First-principles data

We ran GGA-PBE on ZnSeO₄ (#63) and found that its atomic volume is 12.9 Å^3/atom. We ran GGA-PBE on Zr₅Nb (#47) and found that its atomic volume is 22.2 Å^3/atom. When TiCoNiSi₃ (#160) is calculated with GGA-PBE, the enthalpy of formation is -0.52 eV atom⁻¹. When Ag₂Cl₃ (#167) is calculated with SevenNet-l3i5 (machine-learned potential), the atomic volume is 24.0 Å^3/atom. When rock-salt LiCl (#225) (+1% biaxial strain parallel to (001)) is calculated with PBE+D3(BJ), the energy difference ΔE with respect to the unstrained lattice is 0.343 meV atom⁻¹ and the average in-plane normal stress (+ tensile, − compressive) is 0.761 GPa. We ran DFT-LDA on KCrH₃ (#221) and found that its atomic volume is 10.6 Å^3/atom. We ran MEAM (force field) on MnCo (#221) (+3% biaxial strain parallel to (111)) and found that its energy difference ΔE with respect to the unstrained lattice is 19.76 meV atom⁻¹ and its average in-plane normal stress (+ tensile, − compressive) is 8.909 GPa. When LiBeP (P4/nmm) (+1.5% biaxial strain in the (001) plane, other dimensions held) is calculated with GGA-PBE, the average nearest-neighbour interatomic distance is 2.359 Å, the shortest P nearest-neighbour distance is 2.244 Å and the largest P–ligand distance in the first coordination shell is 2.244 Å. We ran r2SCAN meta-GGA on NbMoCN (#156) (P3m1 ordering, 62% unlike pairs) (remark: doubtful: it includes the strain energy of another functional's geometry) and found that its relative energy vs. the P3m1 ordering with 25% heteroatomic pairs is 15.23 meV atom⁻¹. We ran GGA-PBE on RhRu₂ (#164) and found that its calculated energy gap is 0.00 eV. We ran GGA-PBE on SnSiO4 (P2) (-1% biaxial strain in the (001) plane) and found that its energy difference ΔE with respect to the unstrained lattice is 0.689 meV atom⁻¹ and its average in-plane normal stress (+ tensile, − compressive) is -0.504 GPa. When FeNbSe₄ (#187) is calculated with r2SCAN meta-GGA (remark: doubtful: it includes the strain energy of another functional's geometry), the enthalpy of formation is -0.55 eV atom⁻¹. When SnPb₃S₄ (#65) (at 2 gigapascals) is calculated with GGA-PBEsol (remark: without LO-TO splitting), the highest optical phonon frequency at Γ is 251 cm-1. We ran GGA-PBEsol on NiZn₄ (#229) (remark: without LO-TO splitting) and found that its highest optical phonon frequency at Γ is 317 cm-1. When C₇Sn (#156) is calculated with PET-OMat-S (machine-learned potential) (remark: without LO-TO splitting), the highest optical phonon frequency at Γ is 1194 cm-1. When Hf2Ag (I4/mmm) (at 1.5 GPa) is calculated with GGA-PBEsol, the a-axis lattice constant is 3.166 Å, the ρ is 13.13 g cm⁻³, the average nearest-neighbour interatomic distance is 2.954 Å and the average Hf-site bond length (12 nearest neighbors) is 3.043 Å. We ran r2SCAN meta-GGA on cubic K₃Sb (#225) (at 4 gigapascals) and found that its frequency of the lowest Γ-point optical mode (negative values denote imaginary frequencies) is 91.57 cm-1. When BN (#187) is calculated with rev-vdW-DF2, the frequency of the lowest Γ-point optical mode (negative values denote imaginary frequencies) is 48.77 cm-1. We ran revTPSS on LuIn2Si (P4/mmm) and found that its average Fermi velocity is 7.499 10⁵ m/s. We ran PET-OMat-S (machine-learned potential) on CaCu₂P₂ (#139) (constrained to the CaPd₂P₂ lattice) and found that its frequency of the lowest Γ-point optical mode (negative values denote imaginary frequencies) is -51.46 cm-1. When trigonal Te (+1.5% biaxial strain parallel to (0001)) is calculated with PBE+D3(BJ), the perpendicular strain ε_⊥ along the (0001) normal is -1.143 %. When fcc Ca is calculated with GGA-PBE, the average DOS within approximately ±0.2 eV of the Fermi level is 1.265 states/eV per atom. We ran PBE+rVV10L on TaVCN (#25) (under uniaxial strain of -1.5% in the [100] direction) and found that its average DOS within approximately ±0.2 eV of the Fermi level is 0.664 states/eV per atom. When ordered Ge₀.₇₅Si₀.₂₅ (#186) (-2.4% equibiaxial strain in (0001), other strain components zero) is calculated with Tersoff (force field) (remark: without LO-TO splitting), the highest optical phonon frequency at Γ is 458 cm-1. When Cu₂ZnO₄ (#141) is calculated with revPBE+D3(BJ), the enthalpy of formation is -0.54 eV atom⁻¹. When CuIn₅O₈ (#216) is calculated with MACE-MPA-0 (machine-learned potential), the Hill shear modulus is 42.82 GPa, the E_Hill is 113.7 GPa, the single-crystal elastic constant C11 is 153.1 GPa, the single-crystal elastic constant C12 is 88.80 GPa, the single-crystal elastic constant C44 is 51.86 GPa and the Poisson's ratio ν_H in the Hill approximation is 0.328. When ZnS (#156) (+2.4% biaxial strain parallel to (0001)) is calculated with PET-OMat-S (machine-learned potential), the atomic volume is 20.9 Å^3/atom. In experiments on unstrained ZnS (P63mc), the volume is 19.81 Å³/atom (diffraction). When B4 ZnO (+3% equibiaxial strain in (0001), other strain components zero) is calculated with BLYP, the calculated direct gap E_g,dir is 0.739 eV. Experimentally, unstrained ZnO (wurtzite, P63mc) has a band gap of 3.2 eV. When ordered Mg₀.₂₅Zn₀.₇₅S (#156) is calculated with HSE06@PBE, the calculated direct gap E_g,dir is 3.517 eV. Measurements on Mg0.25Zn0.75S (alloy, P63mc) find a band gap of 3.95 eV (film, 300 K, optical transmission). We ran GGA-PBE on Ni12Ga3Sn (P4/mmm) and found that its enthalpy of formation is -0.25 eV atom⁻¹. When WC-type MoC is calculated with LAK, the atomic volume is 10.6 Å^3/atom. We ran GGA-PBE on ordered Ge₀.₁₂₅Si₀.₈₇₅C (#156) (under uniaxial strain of -0.75% in the [0001] direction) and found that its calculated direct gap E_g,dir is 3.260 eV.